Simulation summary

Q: What does r²SCAN give for the (100) facet of BaSrHfZrO₆ (F4̄3m, cubic)?
A: The surface energy is 1.20 J/m^2.

Task: estimate the r²SCAN result for epsilon-Au₃In.
Answer: degree of current spin polarization (negative when minority-spin dominated) 0.00 %, minimum plasma frequency over all directions 7.69 eV, largest principal value of the plasma frequency tensor 8.85 eV, ρ_0λ 9.8 10⁻¹⁶ Ω m², best-axis ρλ product 8.5 10⁻¹⁶ Ω m² and resistivity–mean free path product along the least favorable axis 10.7 10⁻¹⁶ Ω m²

Q: What does r²SCAN+rVV10 give for the (041) facet of Hf₂CuGe₄ (Cmcm, orthorhombic)?
A: The vacuum work function is 4.87 eV.

Task: estimate the phonons alone in r²SCAN, at 300 K result for Sc₃InO (Pm3̄m, cubic).
Answer: conduction-electron mean free path at 300 K calculated with r2SCAN plus any correction for spin-orbit interaction 4.7 nm and phonon-limited electrical resistivity at 300 K 33.13 μΩ·cm

Q: What does HSE06 give for Gd5Y3O12 (I212121) (remark: without scattering by spins)?
A: The lattice thermal conductivity κ_a at 300 K (Boltzmann transport, HSE06 hybrid functional) is 9.40 W/(m K), the HSE06 phonon thermal conductivity in the b direction at 300 K from Boltzmann transport theory is 9.40 W/(m K), the phonon thermal conductivity along c at 300 K from Boltzmann transport calculations with the HSE06 hybrid functional is 9.02 W/(m K), the HSE06-BTE average κ_lat at 300 K with no isotope scattering is 9.32 W/(m K) and the maximum directional lattice thermal conductivity κ_lat at T = 300 K (BTE with HSE06 force constants) is 9.40 W/(m K).

Q: What does time-dependent r²SCAN give for Ce₂CO (I4₁/amd, tetragonal)?
A: The main EELS peak energy (TDDFT) is 32.2 eV.

Experimentally, MgWO4 (P2/c) has a band gap of 4.06 eV (wolframite, monoclinic).
Q: What does HSE06 give for wolframite-type MgWO₄ (P2/c, monoclinic)?
A: The theoretical minimum direct band gap is 4.93 eV.

Task: estimate the r²SCAN result for the (21-30) surface of BaCeN2 (P63/mmc).
Answer: surface energy 0.75 J/m^2

Q: What does r²SCAN give for the (332) facet of Hf₄AlP (I422, tetragonal)?
A: The surface energy is 2.16 J/m^2.

Task: estimate the r²SCAN result for BaNi₂P₂ (I4/mmm, tetragonal).
Answer: relative width of the superconducting gap distribution on the Fermi surface in r2SCAN, with any spin-orbit coupling correction 50 %, defect-free London length λ_L calculated with r2SCAN, including the spin-orbit correction if any 51 nm, clean-limit coherence length (r2SCAN, with any SOC correction) 124 nm, λ⟨ω²⟩ 283 meV² and ω_log (r2SCAN, with any SOC correction) 15.3 meV

Task: estimate the r²SCAN+rVV10 result for Al₂SbAs (I4̄2d, tetragonal).
Answer: LTC in the direction of easiest heat flow at 300 K from the phonon Boltzmann equation at the r2SCAN level 42.79 W/(m K)

Task: estimate the r²SCAN result for U₂Ga₃Al (P6₃/mmc, hexagonal).
Answer: spectral width of the hyperbolic region 0.00 eV, CIE 1976 a,b chroma 4, CIELAB lightness 81, CIELAB red–green component -2, CIELAB yellow-blue coordinate b* 4 and lowest principal plasma energy 2.27 eV

Q: What does Boltzmann equation in r²SCAN give for mullite-type Bi₂Al₄O₉?
A: The off-diagonal share of the lattice thermal conductivity at 300 K from r2SCAN Boltzmann transport is 5.60 %, the max-to-min anisotropy ratio of the phonon thermal conductivity at 300 K from r²SCAN BTE calculations is 1.20, the 300 K lattice thermal conductivity (LTC) in the lowest-κ direction from r2SCAN Boltzmann transport calculations is 7.89 W/(m K), the average frequency-normalised phonon linewidth at 300 K (Boltzmann transport, r2SCAN) is 1.24 % and the isotropic average of the lattice thermal conductivity at 300 K at the r2SCAN level is 8.86 W/(m K).

Q: What does HSE06 give for AuAsS (Pca21)?
A: The theoretical band gap E_g is 0.85 eV.

Q: What does r²SCAN+U give for Mn3Ga2O8 (C2/m)?
A: The formation energy per atom is -1.97 eV per atom.

Task: estimate the r²SCAN+rVV10 result for the (211) facet of La₂ReO₅ (I4/m, tetragonal).
Answer: ionization potential 4.80 eV

Task: estimate the Boltzmann equation in the hybrid HSE06 result for MgHg₂Se₂S (Cmc2₁, orthorhombic).
Answer: coherence fraction κ_C/κ_L at 300 K (HSE06, BTE) 10.00 %, highest-to-lowest directional ratio of lattice thermal conductivity κ_l at 300 K obtained by solving the BTE with HSE06 1.22, lowest directional lattice thermal conductivity at 300 K from the Boltzmann transport equation with HSE06 0.92 W/(m K), mean relative phonon linewidth at 300 K (BTE, HSE06) 4.90 % and orientation-averaged phonon thermal conductivity at 300 K calculated with the HSE06 hybrid functional 1 W/(m K)

Task: estimate the r²SCAN+rVV10 result for AgMgGaSe₃ (I4̄2d, tetragonal).
Answer: frequency of the lowest-lying optic mode at the zone centre 26 cm^-1 and highest Γ-point phonon frequency including LO–TO splitting 324 cm^-1

Task: estimate the r²SCANh result for Rb₂WO₄ (Pnma, orthorhombic).
Answer: magnetic moment per atom 0.00 μB per atom

Task: estimate the r²SCAN+U result for the (311) facet of spinel CdCo₂O₄ (no spin) (remark: may be polar).
Answer: surface energy 2.03 J/m^2

Task: estimate the r²SCAN result for CdGaAsS (R3m).
Answer: aa component of the lattice thermal conductivity tensor at 300 K (BTE with r2SCAN force constants) 14.61 W/(m K), κ_L along b at 300 K (r2SCAN, phonon BTE) 14.61 W/(m K), c-axis lattice thermal conductivity at 300 K from the Boltzmann transport equation with r2SCAN 12.09 W/(m K), cutoff MFP giving half of the total lattice thermal conductivity at 300 K by the BTE with the r2SCAN meta-GGA 108.2 nm, isotope-pure κ_ph at T = 300 K, averaged over directions (BTE, r2SCAN) 14.23 W/(m K) and Γ_4ph/Γ_total of heat-carrying phonons at 300 K (r2SCAN, BTE) 16.0 %

Task: estimate the r²SCAN result for KMgAsO4 (Pna21).
Answer: calculated density 3.03 g cm⁻³, formation energy with respect to competing phases 38 meV per atom and atomization energy per atom 4.52 eV per atom

Q: What does PBEsol give for ZnAlSbTe (R3m, rhombohedral)?
A: The shear modulus is 26 GPa and the modulus of elasticity in tension is 68 GPa.

Measurements on CaSeO4 (I41/a) find a density of 3.93 g/cm³ (tetragonal).
Q: What does r²SCAN give for scheelite-type CaSeO₄?
A: The calculated density is 4.09 g cm⁻³, the formation energy with respect to competing phases is -111 meV per atom and the atomization energy per atom is 4.48 eV per atom.

Q: What does r²SCAN give for Nd₃Cu₄Sn₂Ge₂ (Immm, orthorhombic) (remark: 4f moments left out)?
A: The magnetic moment per atom is 0.00 μB per atom.

Task: estimate the r²SCAN, static, by perturbation theory result for As₁₆S₁₇ (P1, triclinic).
Answer: max. static d_eff (all polarizations parallel) 21.94 pm/V and static powder d_eff 10.25 pm/V

As measured, GeTe (Fm-3m) has a volume of 26.81 Å³/atom (diffraction).
Q: What does r²SCAN+D4 give for α-GeTe (R3m)?
A: The atomic volume is 28.0 Å³/atom.

Task: estimate the r²SCAN result for PbAl₂O(BO₃)₂ (R32, rhombohedral).
Answer: calculated density 3.86 g cm⁻³, formation energy with respect to competing phases 44 meV per atom and atomization energy per atom 6.17 eV per atom

Q: What does r²SCAN give for the (110) facet of MgRu₂Sb (Fm3̄m, cubic)?
A: The vacuum work function is 4.35 eV.

Task: estimate the r²SCAN+rVV10 result for In₃SbS₆ (P2₁/m, monoclinic).
Answer: atomic volume 23.0 Å³/atom

Task: estimate the r²SCANh, of the electrons alone, at long wavelengths result for pyrochlore Tb₂Sn₂O₇.
Answer: birefringence Δn 0.000 and real part of the refractive index 1.968

Q: What does r²SCAN give for Ba₃BiO (Pm3̄m, cubic)?
A: The formation energy per atom is -1.70 eV per atom.